We ran DFT (r2SCAN) on tetragonal IrAlO<sub>4</sub> [I4<sub>1</sub>md] and found that its a-axis length is 6.255 Å and its cell parameter along the c axis is 5.966 Å.

We ran DFT (r2SCAN) on monoclinic WP<sub>4</sub> [C2/c] and found that its a-axis length is 5.327 Å, its lattice constant b is 11.14 Å and its cell parameter along the c axis is 5.876 Å.

When hexagonal TiVInC [P6<sub>3</sub>mc] is calculated with DFT (r2SCAN), the a-axis length is 3.073 Å, the cell parameter along the c axis is 13.80 Å, the ρ<sub>calc</sub> is 6.642 g cm⁻³, the mean distance to the closest neighbouring atom is 2.278 Å and the shortest interatomic contact is 2.045 Å.

We ran DFT (r2SCAN) on monoclinic CuHg<sub>2</sub>BSe<sub>4</sub> [C2] and found that its a-axis length is 8.175 Å, its lattice constant b is 10.77 Å, its cell parameter along the c axis is 5.781 Å, its ρ<sub>calc</sub> is 7.302 g cm⁻³, its mean distance to the closest neighbouring atom is 2.277 Å and its ⟨d<sub>NN</sub>⟩ for Se is 2.082 Å.

When Ru substituting for Ge in MnCo2Ge [Fm-3m] (1 in 8) is calculated with DFT (PBEsol), the a-axis length is 5.671 Å, the ⟨d⟩ from the doped site to its 8 NNs is 2.467 Å and the per-atom volume change ΔV/V<sub>0</sub> is 0.957 %.

When W2SeTe3 [Pm] is calculated with r2SCAN+D3(BJ), the a-axis length is 6.254 Å, the lattice constant b is 3.430 Å, the cell parameter along the c axis is 7.070 Å, the ρ<sub>calc</sub> is 9.083 g cm⁻³, the mean distance to the closest neighbouring atom is 2.650 Å and the lattice angle β of the conventional cell is 90.92 deg.

We ran DFT (r2SCAN) on orthorhombic TaNb<sub>5</sub>Mo<sub>6</sub> [Immm] and found that its a-axis length is 4.550 Å, its lattice constant b is 6.433 Å, its cell parameter along the c axis is 13.66 Å, its ρ<sub>calc</sub> is 10.14 g cm⁻³, its mean distance to the closest neighbouring atom is 2.784 Å and its shortest interatomic contact is 2.781 Å.

When Sc on the Hf site (Sc<sub>Hf</sub>) in orthorhombic HfCrAl<sub>4</sub> [Pmma] (x_Sc = 12.5%) is calculated with DFT (PBEsol), the a-axis length is 7.608 Å, the lattice constant b is 3.921 Å, the cell parameter along the c axis is 6.563 Å, the ⟨d⟩ from the doped site to its 13 NNs is 3.071 Å and the per-atom volume change ΔV/V<sub>0</sub> is 0.379 %.

When Pb on the Si site (Pb<sub>Si</sub>) (4-fold site) in benitoite-type BaSi<sub>4</sub>O<sub>9</sub> (site fraction 1/8) is calculated with hybrid DFT (HSE06), the a-axis length is 6.519 Å, the cell parameter along the c axis is 9.590 Å, the ⟨d⟩ from the doped site to its 4 NNs is 2.032 Å and the per-atom volume change ΔV/V<sub>0</sub> is 5.665 %.

When Zn on the Al site (Zn<sub>Al</sub>) (6-fold site) in monoclinic Sr<sub>2</sub>CaAg<sub>2</sub>Al<sub>7</sub> [C2/m] (site fraction 1/21) is calculated with DFT (r2SCAN), the a-axis length is 9.877 Å, the lattice constant b is 5.703 Å, the cell parameter along the c axis is 9.662 Å, the ⟨d⟩ from the doped site to its 6 NNs is 2.896 Å and the per-atom volume change ΔV/V<sub>0</sub> is -0.229 %.

We ran DFT (r2SCAN) on N on the C site (N<sub>C</sub>) (site 2 of 3) in monoclinic Ti<sub>6</sub>C<sub>5</sub>F [C2/m] (site fraction 1/20) and found that its a-axis length is 5.359 Å, its lattice constant b is 9.251 Å, its cell parameter along the c axis is 5.339 Å, its ⟨d⟩ from the doped site to its 6 NNs is 2.152 Å and its per-atom volume change ΔV/V<sub>0</sub> is -0.262 %.

When InAu5Sb2 [P21/m] is calculated with DFT (r2SCAN), the a-axis length is 4.909 Å, the lattice constant b is 12.27 Å, the cell parameter along the c axis is 5.936 Å, the ρ<sub>calc</sub> is 12.62 g cm⁻³, the mean distance to the closest neighbouring atom is 2.791 Å and the lattice angle β of the conventional cell is 98.74 deg.

We ran DFT (r2SCAN) on Tl on the Sn site (Tl<sub>Sn</sub>) (site 2 of 3) in monoclinic ordered Sn<sub>0.5</sub>Ge<sub>0.5</sub>Te [C2] (site fraction 1/9) and found that its a-axis length is 7.546 Å, its lattice constant b is 13.64 Å, its cell parameter along the c axis is 7.601 Å, its ⟨d⟩ from the doped site to its 6 NNs is 3.266 Å and its per-atom volume change ΔV/V<sub>0</sub> is -0.954 %.

When Ti4VBi2 [I4/mcm] is calculated with DFT (PBEsol), the a-axis length is 10.44 Å, the cell parameter along the c axis is 5.058 Å, the ρ<sub>calc</sub> is 7.963 g cm⁻³, the mean distance to the closest neighbouring atom is 2.648 Å and the shortest interatomic contact is 2.529 Å.

We ran DFT (r2SCAN) on tetragonal Y<sub>2</sub>Sc<sub>2</sub>In<sub>2</sub>O [I4/mmm] and found that its a-axis length is 4.435 Å and its cell parameter along the c axis is 15.99 Å.

When Zn on the Fe site (Zn<sub>Fe</sub>) in fct iron platinum (x_Zn = 12.5%) is calculated with DFT (r2SCAN), the a-axis length is 2.756 Å, the cell parameter along the c axis is 3.676 Å, the ⟨d⟩ from the doped site to its 12 NNs is 2.719 Å and the per-atom volume change ΔV/V<sub>0</sub> is 0.330 %.

We ran DFT (PBEsol) on Ge on the In site (Ge<sub>In</sub>) (site 3 of 3) in rhombohedral In<sub>7</sub>Te<sub>10</sub> [R32] (site fraction 1/14) and found that its a-axis length is 14.77 Å, its cell parameter along the c axis is 18.85 Å, its ⟨d⟩ from the doped site to its 4 NNs is 2.750 Å and its per-atom volume change ΔV/V<sub>0</sub> is -1.229 %.

We ran DFT (r2SCAN) on In substituting for Hg in Cd3HgS4 [Pm] (1 in 4) and found that its a-axis length is 6.810 Å, its lattice constant b is 4.192 Å, its cell parameter along the c axis is 7.233 Å, its ⟨d⟩ from the doped site to its 4 NNs is 2.508 Å and its per-atom volume change ΔV/V<sub>0</sub> is 0.994 %.

When trigonal Ga<sub>10</sub>Al<sub>6</sub>PSe<sub>13</sub>S<sub>2</sub> [P3m1] (dopant pair: middle) is calculated with r2SCAN+D3(BJ), the a-axis length is 7.482 Å, the cell parameter along the c axis is 31.70 Å and the shortest P–P distance is 4.529 Å.

When As substituting for P in KGaPH [P3m1] (11.1% As) is calculated with hybrid DFT (HSE06), the a-axis length is 3.941 Å, the cell parameter along the c axis is 6.053 Å, the ⟨d⟩ from the doped site to its 3 NNs is 2.470 Å and the per-atom volume change ΔV/V<sub>0</sub> is 0.770 %.

We ran DFT (PBEsol) on a slab model of the (100) surface of Sr<sub>4</sub>Sb<sub>2</sub>N (ca. 10 Å thick, in the ordered crystal's own setting) and found that its a-axis length is 5.023 Å, its lattice constant b is 16.82 Å, its mean distance to the closest neighbouring atom is 2.798 Å and its thickness between the outermost atoms is 7.887 Å.

We ran DFT (r2SCAN) on trigonal La<sub>6</sub>Co<sub>2</sub>Pd [P-31m] and found that its a-axis length is 7.135 Å, its cell parameter along the c axis is 6.753 Å, its ρ<sub>calc</sub> is 5.900 g cm⁻³, its mean distance to the closest neighbouring atom is 2.778 Å and its shortest interatomic contact is 2.758 Å.

We ran DFT (r2SCAN) on cubic BaFeO<sub>3</sub> and found that its a-axis length is 3.939 Å, its ρ<sub>calc</sub> is 6.550 g cm⁻³, its mean distance to the closest neighbouring atom is 2.133 Å and its mean interatomic distance between barium and its 12 nearest neighbouring atoms is 2.786 Å. Measurements on BaFeO3 (Pm-3m) find a = 3.97 Å (cubic perovskite, powder). Measurements on BaFeO3 (perovskite type) find a density of 6.303 g/cm³ (X-ray cell volume).

We ran hybrid DFT (HSE06) on tetragonal Ba<sub>2</sub>AgLiTe<sub>2</sub>F<sub>2</sub> [P-4m2] and found that its a-axis length is 4.520 Å, its cell parameter along the c axis is 9.778 Å, its ρ<sub>calc</sub> is 5.675 g cm⁻³, its mean distance to the closest neighbouring atom is 2.761 Å and its mean interatomic distance between silver and its 8 nearest neighbouring atoms is 3.022 Å.

When Bi substituting for Cu in Ca2CuO3 [Immm] (11.1% Bi) is calculated with DFT (r2SCAN), the a-axis length is 3.271 Å, the lattice constant b is 3.818 Å, the cell parameter along the c axis is 12.25 Å, the ⟨d⟩ from the doped site to its 4 NNs is 2.145 Å and the per-atom volume change ΔV/V<sub>0</sub> is 2.893 %.

When Ba substituting for Sr (12-fold site) in Sr5Bi2O2 [P4/mmm] (1 in 20) is calculated with DFT (r2SCAN), the a-axis length is 5.106 Å, the cell parameter along the c axis is 10.10 Å, the ⟨d⟩ from the doped site to its 2 NNs is 2.679 Å and the per-atom volume change ΔV/V<sub>0</sub> is 1.019 %.

When orthorhombic Tl<sub>4</sub>InI<sub>5</sub> [Immm] is calculated with hybrid DFT (HSE06), the a-axis length is 5.017 Å, the lattice constant b is 7.094 Å, the cell parameter along the c axis is 25.08 Å, the ρ<sub>calc</sub> is 5.830 g cm⁻³, the mean distance to the closest neighbouring atom is 3.540 Å and the shortest interatomic contact is 3.526 Å.

When Pb substituting for Sn (site 3 of 3) in Sn5BiSe6 [C2/m] (1 in 20) is calculated with DFT (r2SCAN) (remark: doubtful: the cells may differ in a second way, such as a distortion that only some of them made, so their differences needn't come from the stated change), the a-axis length is 7.319 Å, the lattice constant b is 12.83 Å, the cell parameter along the c axis is 7.527 Å and the per-atom volume change ΔV/V<sub>0</sub> is 0.746 %.

When Cr on the W site (Cr<sub>W</sub>) in beta-tungsten silicide (site fraction 1/9) is calculated with DFT (r2SCAN), the a-axis length is 4.562 Å, the cell parameter along the c axis is 6.574 Å, the ⟨d⟩ from the doped site to its 10 NNs is 2.568 Å and the per-atom volume change ΔV/V<sub>0</sub> is -1.217 %.

We ran DFT (r2SCAN) on Ta on the Pb site (Ta<sub>Pb</sub>) in B1 lead monoselenide (site fraction 1/16) and found that its a-axis length is 6.138 Å, its ⟨d⟩ from the doped site to its 6 NNs is 2.732 Å and its per-atom volume change ΔV/V<sub>0</sub> is -2.120 %.

We ran DFT (PBEsol) on Pd on the Pt site (Pd<sub>Pt</sub>) in rhombohedral Ca<sub>2</sub>Pt<sub>3</sub>Sn [R-3m] (site fraction 1/12) and found that its a-axis length is 5.614 Å, its cell parameter along the c axis is 12.89 Å, its ⟨d⟩ from the doped site to its 12 NNs is 2.991 Å and its per-atom volume change ΔV/V<sub>0</sub> is 0.084 %.

When Y substituting for Ta in Ba3Ta2O7 [I4/mmm] (1 in 4) is calculated with DFT (r2SCAN), the a-axis length is 4.167 Å, the cell parameter along the c axis is 21.71 Å, the ⟨d⟩ from the doped site to its 6 NNs is 2.213 Å and the per-atom volume change ΔV/V<sub>0</sub> is 4.390 %.